Crystal & Symmetry & Case & observed & Functional & V/N [Å³ per atom] \\
\hline
Zr4AsSe5 & C2/m & - & - & MACE-MPA-0 (machine-learned potential) & 24 \\
Sc5GaTe4 & #87 & at 0.5 GPa & - & DFT-PBEsol & 24 \\
Ba2RuMgN & #123 & - & - & r2SCAN+SOC & 26 \\
zircon-type bismuth orthovanadate & - & - & volume = 14.63 Å³/atom (diffraction) & DFT-HSE06 & 14 \\